Calculated properties

[DFT-r2SCAN] hexagonal InTi5N4 in P6_3/mmc, No. 194: cell volume per atom = 11 Å^3/atom
[r²SCAN+rVV10] monoclinic Ba2ZnSi2O7 in C2/c, No. 15: cell volume per atom = 15 Å^3/atom [observed: volume = 14.81 Å³/atom (293 K, diffraction)]